Calculated properties

Calculations on TaRu2Al in P4/mmm with MACE-MPA-0 (machine-learned potential) yield a second-order elastic constant C44 of 120.8 GPa, a VRH Poisson's ratio of 0.289, a v_L (polycrystal) of 6.223 km s⁻¹, a speed of sound (shear waves, polycrystal) of 3.392 km s⁻¹ and a Θ_D (elastic) of 458.4 K.
Calculations on delafossite CuGaO2 in R-3m with PBEsol yield a lowest Γ-point phonon frequency excluding acoustic modes (imaginary reported as negative) of 130.6 1/cm, a lattice thermal conductivity (κ_xx + κ_yy + κ_zz)/3 at room temperature of 27.67 W/(m K), a phonon thermal conductivity perpendicular to the c-axis at room temperature of 20.85 W/(m K) and a κ_l,avg (300 K, no isotope scattering) of 28.17 W/(m K).
Calculations on SrGaSnH in P3m1 with PBE yield a calculated minimum vertical band gap of 0.650 eV.
With PBEsol, we obtain for TaMoN2 in P-6m2 (remark: doubtful) a ρ_ph(300 K) in the ab plane of 38.94 uOhm cm, a ρ_c (phonon-limited, 300 K) of 26.75 uOhm cm and an electron-phonon coupling strength λ of 1.071.
With PET-MAD-S 1.6 (machine-learned potential), we obtain for LiNbO2 in P63/mmc (at 4 GPa) a volume per atom of 9.3 Å³ per atom. Experimentally, LiNbO2 (P63/mmc) at ambient pressure has a volume of 9.66 Å³/atom (diffraction).
With PBEsol, we obtain for HfZr2N3 in I4/mmm (remark: without LO-TO splitting) a highest-frequency Γ mode without LO–TO splitting of 520 1/cm.
With PBEsol, we obtain for zinc-blende CdSe in F-43m a VRH Poisson's ratio of 0.366, a v_L (polycrystal) of 3.594 km s⁻¹, a speed of sound (shear waves, polycrystal) of 1.653 km s⁻¹ and a Θ_D (elastic) of 182.1 K. In experiments on CdSe (P63mc), the Poisson's ratio is 0.37, the longitudinal speed of sound is 3.86 km/s (300 K), the transverse speed of sound is 1.622 km/s (polycrystal, 295 K, ultrasonic pulse-echo) and the Debye temperature is 180 K.
Calculations on calcite-type AlBO3 with PET-OMAD-S (machine-learned potential) yield a second-order elastic constant C44 of 101.2 GPa, a VRH Poisson's ratio of 0.232, a v_L (polycrystal) of 10.31 km s⁻¹, a speed of sound (shear waves, polycrystal) of 6.094 km s⁻¹ and a Θ_D (elastic) of 1008 K.
With HSE06@PBE, we obtain for CaCN2 in R-3m ((0001)-plane biaxial strain: -0.8%) a calculated minimum vertical band gap of 5.663 eV.
With PET-OMAD-S (machine-learned potential), we obtain for wurtzite BP ((0001)-plane biaxial strain: -1%) an energy relative to the unstrained structure of 3.159 meV atom⁻¹ and an average in-plane stress (tensile positive) of -4.425 GPa.
With LDA, we obtain for HfZrC2 in P-6m2 (remark: doubtful: it includes the strain energy of another functional's geometry) an E_f of -0.64 eV atom⁻¹.
Calculations on Au2AgSn in P-6m2 with MACE-MPA-0 (machine-learned potential) (remark: without LO-TO splitting) yield a highest-frequency Γ mode without LO–TO splitting of 146 1/cm.
With LDA, we obtain for 3C-SiC (uniaxially strained by -3% along [001]) a volume per atom of 10.0 Å³ per atom. As measured, unstrained SiC (F-43m) has a volume of 10.35 Å³/atom (diffraction).
With PET-OMat-S (machine-learned potential), we obtain for TiWN2 in P-6m2 (on the lattice of HfWN2) a lowest Γ-point phonon frequency excluding acoustic modes (imaginary reported as negative) of 179.3 1/cm.
With PW91, we obtain for zircon-type YAsO4 in I41/amd a calculated E_g of 3.34 eV.
Calculations on TiSiC2 in P3m1 with PBE yield a directionally averaged hole effective mass (harmonic mean) of 0.376 m₀.
With PBE, we obtain for CuRu3Al2 in P-3m1 (using the NbRu3Al2 cell parameters) a DOS near E_F (about ±0.2 eV) of 1.189 states/eV per atom.
With PBEsol, we obtain for K4TeSe in P4/mmm a polycrystalline shear modulus in the Voigt-Reuss-Hill approximation of 7.69 GPa, a Young's modulus (Voigt–Reuss–Hill average) of 19.83 GPa, a Γ-point frequency of the computational cell's topmost phonon branch of 149.0 1/cm, a mixing energy relative to K2Te and K2Se in the Fm-3m structure of 7.799 meV atom⁻¹, a VRH Poisson's ratio of 0.289 and a v_L (polycrystal) of 3.230 km s⁻¹.
Calculations on SiGeO4 in Cmmm with vdW-DF-C09 yield a calculated minimum vertical band gap of 2.476 eV.
Calculations on MoB in Cmcm (using the NbB cell parameters) with r2SCAN (remark: without LO-TO splitting) yield a highest-frequency Γ mode without LO–TO splitting of 596 1/cm.
With PBE, we obtain for RhAl3 in Pm-3m a volume per atom of 14.5 Å³ per atom.
Calculations on vacancy-ordered double perovskite Rb2SnCl6 with PBEsol (remark: without LO-TO splitting) yield a highest-frequency Γ mode without LO–TO splitting of 302 1/cm. In the lab, it shows a highest zone-centre phonon of 318 cm⁻¹ (at room temperature, by Raman spectroscopy, on small crystals).
With PBEsol, we obtain for Ga2CS in P63/mmc a volume per atom of 13.0 Å³ per atom.
Calculations on PbTiO3 in P4mm (+3% biaxial strain in the (001) plane) with optB88-vdW yield an energy relative to the unstrained structure of 11.61 meV atom⁻¹ and an average in-plane stress (tensile positive) of 5.402 GPa.
Calculations on α-Sn in Fd-3m (uniaxial ε_[111] = +2%, ε_⊥ = 0) with revPBE+SOC yield a DOS near E_F (about ±0.2 eV) of 0.071 states/eV per atom.
With PBEsol, we obtain for spinel ZnAl2S4 (remark: without LO-TO splitting) a highest-frequency Γ mode without LO–TO splitting of 444 1/cm.
With PBE+D3(BJ), we obtain for MgZnO2 in P4/mmm (+3% shear deformation between [001] and [100]) an energy relative to the unstrained structure of 2.913 meV atom⁻¹ and a shear stress of 3.398 GPa.
Calculations on Cu3LaAl2O6 in C2/m with PBE+U (remark: doubtful: the cell and its end members may not have kept one structure) yield a mixing energy relative to CuAlO2 and CuLaO2 in the R-3m structure of 133.9 meV atom⁻¹.
With GFN1-xTB (tight binding), we obtain for Sn3Si5 in P-43m a K_0 of 73 GPa.
With PBEsol, we obtain for In2PAs in P-4m2 a K_0 of 60 GPa.
Calculations on K3NaMg4Sb4 in I4mm with LAK (remark: doubtful: it includes the strain energy of another functional's geometry) yield a mixing energy relative to NaMgSb and KMgSb in the P4/nmm structure of 9.258 meV atom⁻¹.
With GW (G0W0@PBEsol), we obtain for fluorite-type BaF2 a calculated E_g of 9.77 eV. Experimentally, BaF2 (Fm-3m) has a band gap of 10.5 eV.